Benchmark for CeB4 (P4/mbm)

Density
- calculated, r2SCAN meta-GGA: 5.8 g/cm³
- calculated, r2SCAN+rVV10: 5.83 g/cm³
- calculated, DFT (PBEsol): 5.93 g/cm³
- calculated, DFT (PBE): 5.81 g/cm³
- expt.: 5.74 g/cm³ (theoretical density)
- expt.: 5.73 g/cm³ (X-ray lattice parameters)
- expt.: 5.734 g/cm³ (X-ray density)

Lattice constant a
- calculated, PBE+D3: 7.116 Å
- calculated, revTPSS: 7.138 Å
- calculated, AM05: 7.123 Å
- calculated, HSE06 hybrid DFT: 7.23 Å
- calculated, SCAN: 7.154 Å
- calculated, r2SCAN+rVV10: 7.166 Å
- calculated, DFT (PBEsol): 7.128 Å
- calculated, PBE0: 7.125 Å
- calculated, r2SCAN0: 7.245 Å
- calculated, DFT-LDA: 7.079 Å
- calculated, DFT (PBE): 7.175 Å
- calculated, LAK: 7.235 Å
- calculated, HSE06+D3: 7.151 Å
- calculated, r2SCAN meta-GGA: 7.178 Å
- expt.: 7.205 Å (UB4 type, X-ray diffraction)
- expt.: 7.208 Å (UB4 type)

Volume
- calculated, r2SCAN+D4: 10.4 Å³/atom
- calculated, r2SCAN+rVV10: 10.45 Å³/atom
- calculated, DFT (PBEsol): 10.27 Å³/atom
- calculated, r2SCAN-L: 10.54 Å³/atom
- calculated, optB86b-vdW: 10.46 Å³/atom
- calculated, DFT-LDA: 10.06 Å³/atom
- calculated, vdW-DF-cx: 10.42 Å³/atom
- calculated, PBE0: 10.21 Å³/atom
- calculated, DFT (PBE): 10.49 Å³/atom
- calculated, rev-vdW-DF2: 10.44 Å³/atom
- calculated, HSE06 hybrid DFT: 10.77 Å³/atom
- calculated, r2SCAN0: 10.85 Å³/atom
- calculated, PET-OMat (a learned potential that was trained on PBE), at its own relaxed structure and not DFT's: 10.48 Å³/atom
- calculated, r2SCAN meta-GGA: 10.5 Å³/atom
- expt.: 10.64 Å³/atom (diffraction)
- expt.: 10.62 Å³/atom (diffraction)

Lattice constant c
- calculated, r2SCAN meta-GGA: 4.075 Å
- calculated, HSE06 hybrid DFT: 4.121 Å
- calculated, DFT-LDA: 4.016 Å
- calculated, r2SCAN+D3: 4.059 Å
- calculated, r2SCAN0: 4.135 Å
- calculated, rVV10: 4.099 Å
- calculated, PBE+D3: 4.042 Å
- calculated, PBE0: 4.024 Å
- calculated, r2SCANh: 4.115 Å
- calculated, DFT (PBE): 4.075 Å
- calculated, r2SCAN+rVV10: 4.068 Å
- calculated, DFT (PBEsol): 4.041 Å
- calculated, HSE06+D3: 4.076 Å
- calculated, BLYP: 4.132 Å
- expt.: 4.092 Å (UB4 type)
- expt.: 4.093 Å (tetragonal)
- expt.: 4.085 Å (D1_e (ThB4 type))